{"compound": "Ca3TaO4", "space_group": "Pm-3m", "system": "in the Ca3VO4 lattice", "method": "DFT (PBEsol)", "remark": "doubtful: differences from other cells or methods may come from unequal k-meshes, smearings or other settings", "bulk modulus B [GPa]": 146}
{"compound": "rock-salt CrN", "space_group": "Fm-3m", "method": "CHGNet 0.3.0 (machine-learned potential)", "remark": "not the ground state", "bulk modulus B [GPa]": 163, "expt.": "bulk modulus = 257 GPa (powder, 300 K, synchrotron X-ray diffraction in a large-volume press)"}
{"compound": "Ga4Te2SeS", "space_group": "Cm", "method": "PET-OMAD-S+D3(BJ) (machine-learned potential)", "bulk modulus B [GPa]": 36}
{"compound": "CdTe", "method": "DFT (PBEsol)", "bulk modulus B [GPa]": 41, "expt.": "bulk modulus = 42 GPa (zincblende, powder, high-pressure XRD)"}
{"compound": "Zr2NSe", "space_group": "P4/mmm", "method": "SevenNet-0 (machine-learned potential)", "bulk modulus B [GPa]": 189}
{"compound": "TaCrN2", "space_group": "P4/mmm", "method": "PET-OMat-S (machine-learned potential)", "bulk modulus B [GPa]": 269}
{"compound": "Ga2TeSe", "space_group": "P63mc", "method": "PET-MAD-S 1.6+D3(BJ) (machine-learned potential)", "bulk modulus B [GPa]": 29}
{"compound": "Ga5PAs4", "space_group": "I-4m2", "method": "GFN1-xTB (tight binding)", "bulk modulus B [GPa]": 58}
{"compound": "YSc2In2N5", "space_group": "R3m", "method": "SevenNet-l3i5+D3(BJ) (machine-learned potential)", "bulk modulus B [GPa]": 185}
{"compound": "TiMoN2", "space_group": "R-3m", "method": "SevenNet-l3i5 (machine-learned potential)", "bulk modulus B [GPa]": 350}
{"compound": "GaAs", "space_group": "P63/mmc", "system": "at 1.5 GPa", "method": "r2SCAN+rVV10", "remark": "doubtful: it relaxed to a cell whose proportions differ from the given one's by over 8%", "bulk modulus B [GPa]": 48, "expt.": "GaAs (cubic, F-43m) at ambient pressure: bulk modulus = 75 GPa"}
{"compound": "LaGa3", "space_group": "Pm-3m", "method": "DFT (PBEsol)", "bulk modulus B [GPa]": 69}